Simulation summary

LiCrPBr in P3m1, no. 156, +4.5% biaxial strain in the (0001) plane
functional: DFT-PBEsol
length of lattice vector a: 3.678 angstrom
unit-cell edge length c: 6.287 angstrom
D_calc: 3.829 g/cc
average nearest-neighbor distance ⟨d_NN⟩: 2.554 angstrom
minimum first-shell distance around Li: 2.656 angstrom
(0001) out-of-plane strain: -2.909 %

CaH2 in Fm-3m, at 4.5 GPa
functional: DFT-PBEsol
length of lattice vector a: 5.221 angstrom
D_calc: 1.964 g/cc
average nearest-neighbor distance ⟨d_NN⟩: 2.261 angstrom
minimum first-shell distance around H: 2.261 angstrom
maximum distance from H to its first-shell neighbors: 2.261 angstrom
volume strain ε_V: -7.954 %
experiment: CaH2 (Pnma) at ambient pressure: density 1.9 g/cm³ (298 K)

Mg₃Al₂N₄ in C2/c, no. 15
functional: DFT-PBE
length of lattice vector a: 9.996 angstrom
cell parameter along the b axis: 7.261 angstrom
unit-cell edge length c: 5.482 angstrom
D_calc: 3.053 g/cc
average nearest-neighbor distance ⟨d_NN⟩: 1.985 angstrom
∠(a, c) of the conventional cell: 90.32 degrees
experiment: Mg3Al2N4 (hexagonal): density 3.05 g/cm³

Sc₂TaNbN₄ in P3m1, no. 156, at 7.5 GPa
functional: DFT-PBE
length of lattice vector a: 3.060 angstrom
unit-cell edge length c: 21.06 angstrom
D_calc: 8.167 g/cc
average nearest-neighbor distance ⟨d_NN⟩: 2.188 angstrom
minimum first-shell distance around Nb: 2.130 angstrom
maximum distance from Nb to its first-shell neighbors: 2.253 angstrom

NaCoF₃ in Pnma, no. 62
functional: PBE+U
length of lattice vector a: 5.669 angstrom
cell parameter along the b axis: 7.851 angstrom
unit-cell edge length c: 5.483 angstrom
experiment: a = 5.607 Å (powder X-ray diffraction, on the paper's own axes)

NbWO4 in Pmn21
functional: DFT-PBE
length of lattice vector a: 2.799 angstrom
cell parameter along the b axis: 10.00 angstrom
unit-cell edge length c: 4.991 angstrom
D_calc: 8.100 g/cc
average nearest-neighbor distance ⟨d_NN⟩: 2.000 angstrom

Ag₂InSn in P3m1, no. 156, -0.8% biaxial strain in the (0001) plane
functional: DFT-PBEsol
length of lattice vector a: 3.118 angstrom
unit-cell edge length c: 19.76 angstrom
D_calc: 8.971 g/cc
average nearest-neighbor distance ⟨d_NN⟩: 2.942 angstrom
minimum first-shell distance around Sn: 2.986 angstrom
maximum distance from Sn to its first-shell neighbors: 3.493 angstrom

wurtzite InN in P63mc
functional: DFT-PBEsol
length of lattice vector a: 3.537 angstrom
unit-cell edge length c: 5.714 angstrom
D_calc: 6.911 g/cc
average nearest-neighbor distance ⟨d_NN⟩: 2.156 angstrom
experiment: a = 3.533, c = 5.693 Å (hexagonal), density 6.88 g/cm³ (wurtzite, 300 K)

cristobalite-type BAsO₄ in I4̄, no. 82, +2% uniaxial strain along [110]
functional: DFT-PBE
length of lattice vector a: 4.636 angstrom
unit-cell edge length c: 6.815 angstrom
D_calc: 3.396 g/cc
average nearest-neighbor distance ⟨d_NN⟩: 1.522 angstrom
minimum first-shell distance around O: 1.482 angstrom
maximum distance from O to its first-shell neighbors: 1.483 angstrom
experiment: unstrained BAsO4 (I-4): density 3.64 g/cm³; unstrained BAsO4 (tetragonal, I-4): a = 4.467, c = 6.79 Å

Tl₂MnGeTe₄ in I4̄2m, no. 121
functional: DFT-PBEsol
length of lattice vector a: 8.320 angstrom
unit-cell edge length c: 6.785 angstrom
D_calc: 7.400 g/cc
average nearest-neighbor distance ⟨d_NN⟩: 2.831 angstrom
experiment: a = 8.399, c = 6.963 Å (175 K, diffraction)

Zn4S3Se in Pm, -0.75% uniaxial strain along [001]
functional: DFT-r2SCAN
length of lattice vector a: 6.334 angstrom
cell parameter along the b axis: 3.862 angstrom
unit-cell edge length c: 6.624 angstrom
D_calc: 4.474 g/cc
average nearest-neighbor distance ⟨d_NN⟩: 2.343 angstrom
minimum first-shell distance around S: 2.317 angstrom

Rb₃ZnCl₅ in I4/mcm, no. 140
functional: DFT-PBEsol
length of lattice vector a: 8.733 angstrom
unit-cell edge length c: 14.01 angstrom
D_calc: 3.103 g/cc
average nearest-neighbor distance ⟨d_NN⟩: 2.714 angstrom

TlReS₄ in I4₁/amd, no. 141
functional: DFT-PBE
length of lattice vector a: 6.684 angstrom
unit-cell edge length c: 16.94 angstrom
D_calc: 4.554 g/cc
average nearest-neighbor distance ⟨d_NN⟩: 2.361 angstrom
minimum first-shell distance around S: 2.155 angstrom
maximum distance from S to its first-shell neighbors: 2.155 angstrom

Re₃S₄Cl in P1̄, no. 2, +1.5% biaxial strain in the (001) plane
functional: PBE+D3(BJ)
length of lattice vector a: 6.439 angstrom
cell parameter along the b axis: 6.492 angstrom
unit-cell edge length c: 8.534 angstrom
D_calc: 7.315 g/cc
average nearest-neighbor distance ⟨d_NN⟩: 2.385 angstrom
minimum first-shell distance around Re: 2.328 angstrom

ferroelectric NaNO₂
functional: DFT-PBEsol
length of lattice vector a: 3.548 angstrom
cell parameter along the b axis: 5.418 angstrom
unit-cell edge length c: 5.520 angstrom
D_calc: 2.159 g/cc
average nearest-neighbor distance ⟨d_NN⟩: 1.566 angstrom
minimum first-shell distance around O: 1.267 angstrom
experiment: a = 3.502, b = 5.379, c = 5.521 Å (30 K, diffraction, on the paper's own axes), density 2.168 g/cm³ (given as specific gravity)

SrPbZr2O6 in I-42m, +1.5% biaxial strain in the (001) plane
functional: DFT-PBEsol
length of lattice vector a: 5.839 angstrom
unit-cell edge length c: 8.275 angstrom
D_calc: 6.747 g/cc
average nearest-neighbor distance ⟨d_NN⟩: 2.198 angstrom
minimum first-shell distance around Sr: 2.608 angstrom
maximum distance from Sr to its first-shell neighbors: 2.920 angstrom

CGeSi₄ in Imm2, no. 44, +3% uniaxial strain along [100]
functional: DFT-PBEsol
length of lattice vector a: 3.694 angstrom
cell parameter along the b axis: 3.566 angstrom
unit-cell edge length c: 15.37 angstrom
D_calc: 3.231 g/cc
average nearest-neighbor distance ⟨d_NN⟩: 2.176 angstrom
minimum first-shell distance around Ge: 2.331 angstrom

V₅B₂Si T2 phase, -2% uniaxial strain along [001]
functional: DFT-r2SCAN
length of lattice vector a: 5.782 angstrom
unit-cell edge length c: 10.49 angstrom
D_calc: 5.765 g/cc
average nearest-neighbor distance ⟨d_NN⟩: 2.176 angstrom
minimum first-shell distance around V: 2.216 angstrom
maximum distance from V to its first-shell neighbors: 2.623 angstrom
experiment: unstrained V5B2Si (T2, I4/mcm): a = 5.81, c = 10.79 Å (X-ray powder diffraction)

Sc2InAl2N5 in R-3m
functional: DFT-PBEsol
length of lattice vector a: 3.077 angstrom
unit-cell edge length c: 37.74 angstrom
D_calc: 5.292 g/cc
average nearest-neighbor distance ⟨d_NN⟩: 2.148 angstrom
minimum first-shell distance around In: 2.290 angstrom
maximum distance from In to its first-shell neighbors: 2.290 angstrom

CaF2-type CoSi₂, -3% uniaxial strain along [111]
functional: DFT-PBEsol
length of lattice vector a: 5.291 angstrom
D_calc: 5.166 g/cc
average nearest-neighbor distance ⟨d_NN⟩: 2.266 angstrom
minimum first-shell distance around Si: 2.266 angstrom
maximum distance from Si to its first-shell neighbors: 2.300 angstrom
mean strain normal to the load axis: 0.865 %
experiment: unstrained CoSi2 (cubic, Fm-3m): a = 5.364 Å, density 4.95 g/cm³

CdMnSeTe in Cm, no. 8, +1.5% uniaxial strain along [100]
functional: DFT-PBEsol
length of lattice vector a: 7.509 angstrom
cell parameter along the b axis: 4.321 angstrom
unit-cell edge length c: 7.532 angstrom
D_calc: 5.402 g/cc
average nearest-neighbor distance ⟨d_NN⟩: 2.559 angstrom
minimum first-shell distance around Cd: 2.650 angstrom

InGaAlN3 in Cm, -1.2% uniaxial strain along [100]
functional: DFT-PBE
length of lattice vector a: 12.09 angstrom
cell parameter along the b axis: 3.297 angstrom
unit-cell edge length c: 7.834 angstrom
D_calc: 5.577 g/cc
average nearest-neighbor distance ⟨d_NN⟩: 1.959 angstrom
minimum first-shell distance around Al: 1.889 angstrom

B1 AgF
functional: DFT-PBE
length of lattice vector a: 5.019 angstrom
D_calc: 6.664 g/cc
average nearest-neighbor distance ⟨d_NN⟩: 2.510 angstrom
minimum first-shell distance around Ag: 2.510 angstrom
maximum distance from Ag to its first-shell neighbors: 2.510 angstrom
experiment: a = 4.94 Å (rock-salt), density 7.076 g/cm³ (rock salt (B1))

RuCo in P3m1, no. 156, +1% biaxial strain in the (0001) plane
functional: DFT-PBEsol
length of lattice vector a: 2.640 angstrom
unit-cell edge length c: 16.03 angstrom
D_calc: 10.98 g/cc
average nearest-neighbor distance ⟨d_NN⟩: 2.496 angstrom
minimum first-shell distance around Co: 2.423 angstrom
maximum distance from Co to its first-shell neighbors: 2.640 angstrom